PBE0@PBE run on rock-salt rubidium bromide (110), 7.4 Å film finished: computed E_g (direct) = 5.388 eV; vs experiment: bulk RbBr (Fm-3m): band gap = 7.5 eV (at an uncertain temperature)
DFT-HSE06 run on MgSnCS (11-20) (R3m), 3.8 Å film finished: computed E_g (direct) = 1.844 eV
HSE06@PBE run on chalcopyrite MgSiAs2 (I-42d), (110) surface, 10.5 Å film finished: computed E_g (direct) = 1.577 eV; vs experiment: bulk MgSiAs2 (I-42d): band gap = 1.83 eV
DFT-PBEsol run on rhombohedral germanium(II) selenide (11-20), 9.8 Å film finished: computed E_g (direct) = 0.730 eV; vs experiment: bulk GeSe (Pnma): smallest direct gap = 1.15 eV (single crystal, room-temperature absorption)
DFT-PBE run on M'-LuTaO4 (P2/c), (010) surface, 5.4 Å film finished: computed E_g (direct) = 4.643 eV
PBE0@PBE run on TlBiSeTe (R3m) finished: computed E_g (direct) = 0.909 eV
DFT-HSE06 run on rock-salt calcium monotelluride (110) (Fm-3m), 11.1 Å film finished: computed E_g (direct) = 2.089 eV
DFT-r2SCAN run on ordered In0.4Ga0.4Al0.2P (11-20) (R3m), 7.9 Å film finished: computed E_g (direct) = 1.913 eV
LAK run on half-Heusler ScAuSn finished: computed E_g (direct) = 1.591 eV
DFT-r2SCAN run on ordered W0.5Mo0.5Se2 (Pmma), 2D form, 2 layers finished: computed E_g (direct) = 1.453 eV; vs experiment: bulk W0.5Mo0.5Se2 (alloy, P63/mmc): smallest direct gap = 1.6 eV (80 K, reflectance)
HSEsol run on ScGaAlN3 (Imm2) finished: computed E_g (direct) = 3.267 eV
PBE0@PBE run on alpha-germanium(II) sulfide finished: computed E_g (direct) = 2.691 eV; vs experiment: smallest direct gap = 1.7 eV (single crystal, 20 K, photoreflectance)
HSE06@PBE run on Pb3S2Se (Imm2) finished: computed E_g (direct) = 0.837 eV
HSE06@PBE run on Mg2Be4P3N (Cm) finished: computed E_g (direct) = 1.255 eV
DFT-HSE06 run on ordered In0.5Ga0.5As (Pmn21) finished: computed E_g (direct) = 0.674 eV; vs experiment: In0.5Ga0.5As (alloy, F-43m): band gap = 0.81 eV
DFT-PBEsol run on RbAgHfTe3 (P21/m), (010) surface, 4.2 Å film finished: computed E_g (direct) = 1.441 eV